First-principles data

[hybrid DFT (HSE06)] orthorhombic WSi₂C₃ (Imm2), uniaxial strain ∥ [001]: +0.75%: electronic density of states near the Fermi level (within about 0.2 eV) = 0.221 states/eV per atom, E_strain = 0.511 meV/atom, tension-positive uniaxial stress = 1.954 GPa
[DFT (r2SCAN)] tetragonal Lu₂YMgO (P4/mmm), same cell size and shape as MgYSc₂O: ρλ along the c-axis = 16.45 10⁻¹⁶ Ω m²
[DFT (r2SCAN)] MnP-type VS: atomic volume = 13.5 A^3/atom [measured: volume = 14.11 Å³/atom (diffraction)]
[hybrid DFT (HSE06)] tetragonal Al₂ZnSiN₄ (I-42m), same cell size and shape as ZnAl₂GeN₄: calculated energy band gap = 4.54 eV
[hybrid DFT (HSE06)] monoclinic Mo₂CrLi₃O₆ (C2/m) (remark: not the ground state; doubtful): calculated energy band gap = 1.06 eV
[r2SCAN+SOC] tetragonal PtAg₂SrGe (I4mm): formation energy per atom = -0.39 eV per atom
[hybrid DFT (HSE06)] CoPdAgIn (Pmmm), on the lattice of PtPdAgIn: magnetic moment per atom = 0.50 μB per atom
[DFT (r2SCAN)] rhombohedral BiZr₂Sb (R3m), uniaxial strain ∥ [0001]: -2.25%: a-axis length = 4.127 Å, c lattice constant = 20.92 Å, mass density = 8.284 g/cc, average nearest-neighbor distance = 2.903 Å, shortest Zr–neighbor distance in the first coordination shell = 2.851 Å, maximum distance from Zr to its first-shell neighbors = 3.058 Å
[DFT (r2SCAN)] famatinite-type Ga₃InN₄ (remark: without LO-TO splitting): highest optical phonon frequency at Γ = 664 cm⁻¹
[MS0] TlFeS2 (C2/m) (remark: not the ground state; doubtful): electronic density of states near the Fermi level (within about 0.4 eV) = 0.758 states/eV per atom
[HISS] Zr2Fe2Al (C2/m): calculated energy band gap = 0.00 eV
[DFT (r2SCAN)] tetragonal Ru₂LiB₂ (P4/mbm): atomic volume = 9.6 A^3/atom
[DFT (PBEsol)] tetragonal Ag₂Cu₄La (I4/mmm): intrinsic resistivity at 300 K = 37.5 μΩ·cm
[DFT (PBEsol)] CaZn4S4Se (R3m): lowest zone-centre optic mode frequency (negative when imaginary) = 10.38 cm⁻¹, average electronic part of the relative permittivity = 5.907, directionally averaged long-wavelength refractive index = 2.430
[optB88-vdW] trigonal In₂La₃Ge (P-3m1): electronic density of states near the Fermi level (within about 0.2 eV) = 0.566 states/eV per atom
[r2SCAN+D4+SOC] CuAl2-type In₂Ag, (110)-plane biaxial strain: -4.5%: electronic density of states near the Fermi level (within about 0.2 eV) = 0.343 states/eV per atom, average of the two in-plane principal stresses (tension taken as positive) = -4.434 GPa
[PET-OMat-S (machine-learned potential)] PdCu2 (C2/m), at 8 GPa: atomic volume = 12.5 A^3/atom
[HSE06+D3] trigonal W₂HfO₈ (P-3m1), +1.6% (0001) biaxial strain, out-of-plane dimension fixed (remark: without LO-TO splitting): highest optical phonon frequency at Γ = 1064 cm⁻¹
[SevenNet-l3i5 (machine-learned potential)] orthorhombic TaGaO₄ (Cmmm), under uniaxial strain of +3% in the [010] direction, other dimensions fixed: E_strain = 6.343 meV/atom, tension-positive uniaxial stress = 5.589 GPa
[HISS+SOC] HfTiAu (P4/nmm): atomic volume = 18.4 A^3/atom
[SG4] monoclinic Ge₄Si₃C (Pm), (100)-plane biaxial strain: -2.4%: electronic density of states near the Fermi level (within about 0.2 eV) = 0.192 states/eV per atom, E_strain = 11.85 meV/atom, average of the two in-plane principal stresses (tension taken as positive) = -4.113 GPa
[DFT (r2SCAN)] tetragonal PtRh₂ScB (P4/mmm): formation energy per atom = -0.86 eV per atom
[PET-OMat-S (machine-learned potential)] rhombohedral PdCoSi₄ (R-3m): formation energy per atom = -0.34 eV per atom
[DFT (PBEsol)] scheelite-type VLuO₄ (remark: without LO-TO splitting): highest optical phonon frequency at Γ = 827 cm⁻¹ [measured: highest zone-centre phonon = 830 cm⁻¹ (Raman)]
[AM05] tetragonal Cu₂PdHf₂ (I4/mmm) (remark: doubtful: it includes the strain energy of another functional's geometry): formation energy per atom = -0.29 eV per atom
[hybrid DFT (HSE06)] chalcopyrite ZnSnAs2 (I-42d): a-axis length = 5.885 Å, c lattice constant = 11.79 Å, mass density = 5.433 g/cc, average nearest-neighbor distance = 2.518 Å, shortest Sn–neighbor distance in the first coordination shell = 2.618 Å, maximum distance from Sn to its first-shell neighbors = 2.618 Å [measured: a = 5.85, c = 11.7 Å, density = 5.53 g/cm³ (298 K, pycnometry)]
[HSE06+D3(BJ)] trigonal PtZrVS₆ (P3m1): lowest zone-centre optic mode frequency (negative when imaginary) = 35.91 cm⁻¹
[DFT-LDA] cubic InTi₃N (Pm-3m), under uniaxial strain of +4.5% in the [001] direction, other dimensions fixed: E_strain = 15.01 meV/atom, tension-positive uniaxial stress = 7.962 GPa
[DFT (PBEsol)] monoclinic MoTi₂ (C2/m): intrinsic resistivity at 300 K = 48.7 μΩ·cm
[DFT (PBEsol)] wurtzite-stannite ZnAg₂SiS₄: atomic volume = 20.1 A^3/atom
[hybrid DFT (HSE06)] rhombohedral Al₂In₃P₂As₃ (R3m): calculated energy band gap = 1.37 eV
[DFT (r2SCAN)] hexagonal Zr₂Nb₃Sc (P-62m): electronic density of states near the Fermi level (within about 0.2 eV) = 1.164 states/eV per atom, direction-averaged Drude plasma frequency = 3.735 eV, in-plane Drude plasma frequency = 3.672 eV, ħω_p,c = 3.858 eV, ρ_0λ averaged over transport directions = 11.19 10⁻¹⁶ Ω m², resistivity–mean free path product in the basal plane = 11.73 10⁻¹⁶ Ω m²